InAlAsSb (space group No. 160), strained +4.5% in shear between [0001] and [11$\bar{2}$0]
functional: revPBE
remark: doubtful
density of states within about 0.2 eV of the Fermi energy: 0.027 states/eV per atom

tungsten nitride (WN) (space group No. 186), strained +4.5% in shear between [0001] and [1$\bar{1}$00]
functional: DFT (PBE)
density of states within about 0.2 eV of the Fermi energy: 0.690 states/eV per atom
Fermi-surface average of v$_F$: 3.694 10⁵ m/s

Cu$_3$NiSb$_3$As$_5$ (space group No. 6)
functional: PET-OMat-S (machine-learned potential)
bulk modulus B: 85 GPa

mercury bromide (HgBr$_2$), 2D form
functional: TPSS
conduction-band effective mass: 0.58 m_0

cubic perovskite BaZrO$_3$
functional: GW (G0W0@PBE)
calculated energy gap: 4.7 eV
experiment: band gap = 5.33 eV (cubic perovskite)

In (space group No. 139), under biaxial strain of +1.5% in the (001) plane
functional: DFT (PBE)
ρ: 6.857 g/cm3
average distance from each atom to its closest neighbor: 3.359 Å
experiment: unstrained In (I4/mmm): density = 7.362 g/cm³ (293 K)

SbBN$_2$ (space group No. 146), at the lattice parameters of AlBN$_2$
functional: PBE+D3(BJ)
conduction-band effective mass: 0.72 m_0

yttrium scandium iron antimonide (Y$_3$Sc$_3$FeSb$_2$) (space group No. 38)
functional: r2SCAN meta-GGA
cell parameter a: 4.071 Å
lattice constant b: 13.63 Å
cell parameter along the c axis: 7.927 Å
ρ: 5.290 g/cm3
average distance from each atom to its closest neighbor: 2.885 Å
shortest Fe nearest-neighbour distance: 2.646 Å

hexagonal close-packed La, under biaxial strain of +3% in the (0001) plane, other dimensions fixed
functional: DFT (PBE)
density of states within about 0.2 eV of the Fermi energy: 2.165 states/eV per atom
total energy per atom referenced to zero strain: 12.47 meV/atom
mean in-plane normal stress in the tension-positive convention: 1.617 GPa

niobium chromium silicide (NbCr$_2$Si$_6$) (space group No. 21), under biaxial strain of +2% in the (001) plane, other dimensions fixed
functional: PET-MAD-S 1.6 (machine-learned potential)
total energy per atom referenced to zero strain: 12.53 meV/atom
mean in-plane normal stress in the tension-positive convention: 7.511 GPa

molybdenum platinum selenide (MoPtSe$_4$) (space group No. 10)
functional: DFT (PBEsol)
remark: not the ground state
total magnetic moment per atom: 0.0 Bohr magnetons per atom

barium tungsten oxide (BaWO$_4$) (space group No. 141)
functional: MACE-MPA-0 (machine-learned potential)
relative total energy (Cmcm phase taken as zero): -37.88 meV/atom

intermetallic HfV (space group No. 187)
functional: rVV10
V/N: 19 Å³/atom

LiOsSn2O6 (space group Fm-3m)
functional: r2SCAN meta-GGA
E$_{form}$: -1.2 eV atom⁻¹

tungsten molybdenum sulfide (W$_2$MoS$_6$), 2D form, uniaxial ε = +2.4% along the shortest lattice translation
functional: HSE03
E$_{vac}$ − E$_{CBM}$: 4.0 eV

Zn2Cl3Br (space group P3m1)
functional: GW (G0W0@PBE)
calculated energy gap: 4.9 eV

intermetallic MnCoPd$_3$Ni$_3$ (space group No. 115), under biaxial strain of +3% in the (100) plane
functional: DFT (PBE)
density of states within about 0.2 eV of the Fermi energy: 1.086 states/eV per atom
spin polarisation near the Fermi level: -64.87 %
max. atomic spin moment m$_s$: 3.565 μ_B

intermetallic LiSc$_2$Ga$_2$ (space group No. 127), under biaxial strain of +2.4% in the (100) plane
functional: PET-OMat-S (machine-learned potential)
V/N: 20 Å³/atom

intermetallic Mn$_2$Fe$_3$Co$_3$ (space group No. 25)
functional: DFT-LDA
remark: doubtful
V/N: 10 Å³/atom

intermetallic MgY (space group No. 187)
functional: DFT (PBEsol)
shear sound speed (polycrystalline): 2.107 km s⁻¹
Debye temperature derived from elastic moduli: 233.1 K

SnSiGe2 (space group P-4m2)
functional: PET-OMAD-S (machine-learned potential)
Hill shear modulus: 28.41 GPa
Young's modulus (Voigt–Reuss–Hill average): 73.58 GPa
c$_{11}$: 103.9 GPa
c$_{12}$: 30.37 GPa
c$_{13}$: 45.90 GPa
c$_{33}$: 85.98 GPa

NiAs-type TiSb (space group No. 194), under uniaxial strain of +3% in the [0001] direction
functional: AM05
density of states within about 0.2 eV of the Fermi energy: 0.951 states/eV per atom
Fermi-surface average of v$_F$: 2.572 10⁵ m/s

copper telluride (Cu$_2$Te) (space group No. 216)
functional: DFT (PBE)
calculated energy gap: 0.0 eV
experiment: Cu2Te (phase not stated): optical gap = 1.04 eV (optical)

ZrNi (space group R-3m), at 7.5 GPa
functional: DFT (PBEsol)
V/N: 16 Å³/atom
experiment: ZrNi (Cmcm) at ambient pressure: volume = 16.65 Å³/atom (diffraction)

scandium indium aluminum nitride (Sc$_3$InAlN$_5$) (space group No. 8), under biaxial strain of +1.2% in the (100) plane
functional: DFT (PBE)
calculated minimum direct band gap: 1.404 eV

rutile GeO2 (space group P42/mnm), -2% biaxial strain in the (001) plane
functional: revPBE+D3
total energy per atom referenced to zero strain: 8.156 meV/atom
mean in-plane normal stress in the tension-positive convention: -6.762 GPa

titanium vanadium oxide (Ti$_3$VO$_6$) (space group No. 65)
functional: r2SCAN meta-GGA
total magnetic moment per atom: 0.0 Bohr magnetons per atom

thortveitite-type In$_2$Ge$_2$O$_7$
functional: DFT (PBE)
harmonic average of the effective mass of holes over crystal directions: 1.313 m_0

CuGaO2 (space group P3m1)
functional: SevenNet-l3i5 (machine-learned potential)
c$_{44}$: 15.19 GPa
ν$_{VRH}$: 0.410
longitudinal wave speed c$_L$ in a polycrystal: 5.066 km s⁻¹
shear sound speed (polycrystalline): 1.973 km s⁻¹
Debye temperature derived from elastic moduli: 288.5 K

gallium aluminum phosphide (Ga$_2$AlP$_3$) (space group No. 8)
functional: SevenNet-0 (machine-learned potential)
energy relative to the ordered Imm2 structure: 0.030 meV/atom

Cu$_3$Se$_2$Te (space group No. 156), under biaxial strain of +3% in the (0001) plane
functional: DFT (PBE)
density of states within about 0.4 eV of the Fermi energy: 0.375 states/eV per atom

PtReS4 (space group P2/m), at 1 GPa
functional: rev-vdW-DF2
longest center-to-vertex distance in the Re coordination polyhedron: 2.400 Å
volume change: -2.091 %